Simulation summary

When trigonal TaSiC2 (P3m1) (P3m1 atomic arrangement with 12% mixed pairs) is calculated with DFT-PBE, the calculated Eg is 0.00 eV.
We ran DFT-r2SCAN on orthorhombic FePt2Ni (Cmmm) and found that its density of states within about 0.4 eV of the Fermi energy is 0.846 states/eV per atom and its largest atomic spin magnetic moment is 3.300 μB.
We ran DFT (LDA) on a sheet of C (-1% biaxial strain in its plane) and found that its work function φ is 4.58 eV.
We ran DFT (LDA) on trigonal GaB5N3P3 (P3m1) and found that its average volume per atom is 9.5 Å³ per atom.
When rhombohedral Cd4ZnSe4Te (R3m) (uniaxially strained by +2% along [0001], zero transverse strain) is calculated with DFT-PBE, the energy difference ΔE with respect to the unstrained lattice is 2.351 meV per atom and the uniaxial stress (tension positive) is 1.455 GPa.
We ran SevenNet-l3i5 (machine-learned potential) on cubic CdHgV4O8 (F-43m) (remark: not the ground state) and found that its Hill shear modulus is 25.97 GPa, its VRH Young's modulus is 73.78 GPa, its elastic stiffness constant C11 is 167.1 GPa, its elastic stiffness constant C12 is 148.2 GPa and its elastic stiffness constant C44 is 49.75 GPa.
We ran DFT-HSE06 on trigonal ScCu2GaO4 (P-3m1) (biaxially strained by +3% in the (0001) plane, cell otherwise fixed) and found that its calculated Eg is 1.98 eV.
We ran DFT-PBEsol on hexagonal RbAu5 (P6/mmm) (remark: doubtful) and found that its lattice parameter c is 4.429 angstrom. When RbAu5 (P6/mmm) is measured, a = 5.76, c = 4.448 Å (diffraction).
When BaPtIn (P-6m2) is calculated with PET-MAD-S 1.6 (machine-learned potential), the Hill shear modulus is 11.64 GPa, the VRH Young's modulus is 32.50 GPa, the elastic stiffness constant C11 is 88.40 GPa, the elastic stiffness constant C12 is 79.72 GPa, the elastic stiffness constant C13 is 29.46 GPa and the elastic stiffness constant C33 is 57.31 GPa.
When rhombohedral Pd4GeSi3 (R3) is calculated with SevenNet-0 (machine-learned potential), the average volume per atom is 15.0 Å³ per atom.
We ran mBJ on tetragonal Ru2Ge3 ((001) in-plane biaxial strain of +0.75%) (remark: doubtful: the gap is so narrow that the bands may be inverted) and found that its orientationally averaged effective hole mass (harmonic average) is 0.271 m₀.
When MoCrO3F2 (P21/m) is calculated with PBE+U, the magnetic moment per atom is 0.57 Bohr magnetons per atom.
When Cd2As3I (C2/c) (+4.5% biaxial strain in the (001) plane) is calculated with DFT-PBEsol (remark: doubtful), the energy difference ΔE with respect to the unstrained lattice is 27.43 meV per atom.
When monoclinic WMoTe4 (P2_1/m) (biaxially strained by +1.6% in the (001) plane, cell otherwise fixed) is calculated with PBE+D3(BJ), the mean nearest-neighbour (NN) spacing is 2.747 angstrom, the minimum first-shell coordination distance d_min of Mo is 2.706 angstrom and the longest Mo–X distance (X = first-shell neighbor) is 2.919 angstrom.
We ran DFT-PBE on monoclinic InAlB2N4 (Pm) and found that its ⟨d⟩ from the In site to its 4 NNs is 2.135 angstrom.
We ran DFT-PBE on In7P6As (Cm) and found that its orientationally averaged effective hole mass (harmonic average) is 0.122 m₀.